Simulation summary

Ru-site Pd (Pd_Ru) (14-fold site) in Al₄AuRu₃ (Pmmm) (1 in 12) was studied in GGA-PBEsol, where its substitution energy equals -0.27 eV.
Within MACE-MPA-0+D3(BJ) (machine-learned potential), LuSbI₆ (C2) is found to have an E_form of -1.22 eV/atom.
Within HSE, the (110) surface of Fe3Pd5 (P4/mmm) (9.6 Å film) is found to have a density of states within about 0.2 eV of the Fermi energy of 0.268 states/eV per atom, a DOS spin polarization near E_F of -37.71 % and a largest single-site spin moment (m_max) of 3.575 μB.
Within GGA-PBEsol, a film with its surfaces parallel to the (11-20) planes of SnZnYb (about 9 Å thick) is found to have an electron work function of 3.79 eV.
Within HSE, the (010) surface of BeZnTe2 (Cm) (8.2 Å film) is found to have a calculated lowest direct bandgap of 3.136 eV.
A substitutional W impurity (W_Ni) in Ni (12.5% W) was studied in r²SCAN, where its density of states within about 0.4 eV of the Fermi energy equals 1.003 states/eV per atom, its DOS spin polarization near E_F equals -33.30 %, its total spin magnetic moment of the cell equals 1.713 μB and its largest single-site spin moment (m_max) equals 0.909 μB.
A silver dopant on a beryllium site in BeHgS$_2$ (No. 122) (1 out of 8) was studied in PET-OMat-S (machine-learned potential), where its substitution energy equals 2.64 eV.
A (010)-oriented surface of Ni₂WTiSi₂ (P2₁/m) (5.4 Å film) was studied in r²SCAN, where its surface formation energy equals 2.76 J m⁻².
P substituting for Se (site 4 of 6) in ZrSn4S4Se6 (P3m1) (1 in 18) was studied in r²SCAN+D3(BJ)-ATM (remark: doubtful: the moment doesn't fit the electron count, so bands are partly filled on this k-mesh), where its total spin magnetic moment of the cell equals 0.750 μB and its largest single-site spin moment (m_max) equals 0.181 μB.
Measurements on InAgSe2 (I-42d) find a volume of 27.27 Å³/atom (diffraction). Within LDA, chalcopyrite InAgSe₂ is found to have a mean atomic volume of 26.8 Å³ per atom.
WTl₃O₃F₃ (R3) was studied in GGA-PBEsol, where its strong-absorption onset (α = 10 μm⁻¹) equals 3.521 eV, its R(589 nm) equals 16.18 %, its n at 589 nm equals 2.346, its extinction coefficient κ (λ = 589 nm) equals 0.000, its n at 193 nm equals 1.859 and its extinction coefficient κ (λ = 193 nm) equals 1.344.
Nb substituting for Si in BaSi2 (P4332) (1 in 16) was studied in LDA, where its total spin magnetic moment of the cell equals 2.996 μB and its largest single-site spin moment (m_max) equals 1.249 μB.
Within LDA, a nanosheet of SbSe (C2/m) (3 layers) is found to have an electron work function of 4.87 eV.
A neutral Lu vacancy in a sheet of LuScS2Br2 (36-atom cell) was studied in r²SCAN (remark: doubtful), where its electron work function equals 7.08 eV.
A (11-20)-oriented surface of InCu₂Ba (R-3m) (4.5 Å film) was studied in r²SCAN+SOC, where its surface formation energy equals 0.77 J m⁻².
CdYCsBr₆ (P312) was studied in PET-OMAD-S (machine-learned potential), where its Voigt–Reuss–Hill shear modulus equals 4.64 GPa, its Young's modulus E in the Hill approximation equals 12.49 GPa, its elastic constant C11 equals 22.62 GPa, its elastic constant C12 equals 10.54 GPa, its elastic constant C13 equals 10.50 GPa and its elastic constant C33 equals 15.88 GPa.
The (110) surface of MnFe2Ni (P4mm) (6.9 Å film) was studied in HISS, where its density of states within about 0.2 eV of the Fermi energy equals 0.244 states/eV per atom, its DOS spin polarization near E_F equals -17.44 % and its largest single-site spin moment (m_max) equals 4.163 μB.
Within GGA-PBEsol, WMoSi2C4 (P3m1) is found to have a density of states within about 0.2 eV of the Fermi energy of 0.439 states/eV per atom.
Neutral antisite vanadium on the Bi sublattice (site 2 of 2) in V₂Bi₄O₁₁ (P-1) (34-atom cell, from the pure elements) was studied in r²SCAN+D3(BJ) (remark: doubtful: it includes the strain energy of another functional's geometry), where its energy of formation equals -1.97 eV.
Within RS-DDH, a neutral Ca vacancy defect (Vac_Ca) in CuMg₂Ca₂P₃ (P6₃/mmc) (48-atom cell) (remark: doubtful: the k-mesh, or the interpolation on it, may be too coarse) is found to have a calculated HOMO-LUMO energy gap ΔE_HL of 0.000 eV, a total spin magnetic moment of the cell of 0.000 μB and a largest single-site spin moment (m_max) of 0.000 μB.
Within HSE, a (100)-oriented surface of TlFe₂S₂ (I4/mmm) (7.3 Å film) is found to have a density of states within about 0.2 eV of the Fermi energy of 0.277 states/eV per atom.
MgCaF₄ (I4₁md) was studied in PBE0, where its calculated band gap equals 9.67 eV.
The (100) surface of BaAg2Zn2 (I4/mmm) (7.1 Å film) was studied in r²SCAN+SOC, where its electron work function equals 3.19 eV.
Neutral antisite Rh on the Ag sublattice (Rh_Ag) in AgRh₂Se₄ (I4₁/amd) (28-atom cell) was studied in HSE, where its density of states within about 0.4 eV of the Fermi energy equals 0.329 states/eV per atom.
Within HISS, a nanosheet of ScI₃ (R-3) (2 layers) is found to have a calculated band gap of 3.70 eV.
Within mBEEF, a neutral Ti vacancy defect (Va_Ti) (site 3 of 4) in VTi₄ZrN₆ (P1) (36-atom cell) is found to have a density of states within about 0.4 eV of the Fermi energy of 0.397 states/eV per atom.
Within GGA-PBEsol, TiV4Mo (Cmmm) is found to have a density of states within about 0.4 eV of the Fermi energy of 1.344 states/eV per atom, a Voigt–Reuss–Hill shear modulus of 56.24 GPa, a Young's modulus E in the Hill approximation of 153.6 GPa, an ω_max(Γ) of the simulation cell of 286.3 cm-1, a mixing energy relative to V₅Mo and Ti₅Mo in the Cmmm structure of 17.02 meV atom⁻¹ and a Poisson's ratio (Hill) of 0.365.
Within GGA-PBEsol, Ge₄S₂SeTe (R3m) is found to have an E_form of -0.21 eV/atom.
W substituting for Cr in CrPt2Ni (P4/mmm) (25% W) was studied in HISS, where its density of states within about 0.4 eV of the Fermi energy equals 0.274 states/eV per atom, its DOS spin polarization near E_F equals 30.75 %, its total spin magnetic moment of the cell equals 15.42 μB and its largest single-site spin moment (m_max) equals 3.930 μB.
A nanosheet of AlCdCl₄ (P-1) (2 layers) was studied in r²SCAN+D3(BJ), where its electron affinity χ equals 3.17 eV.
A neutral I vacancy (6-fold site) in Ba4BiI5 (Immm) (30-atom cell, from the pure elements) was studied in MACE-MPA-0 (machine-learned potential), where its energy of formation equals 2.95 eV.
Within HISS, Pt-site Fe (Fe_Pt) in CsHPtF₆ (C2) (1 in 4) is found to have a calculated HOMO-LUMO energy gap ΔE_HL of 2.333 eV, a total spin magnetic moment of the cell of 4 μB and a largest single-site spin moment (m_max) of 3.295 μB.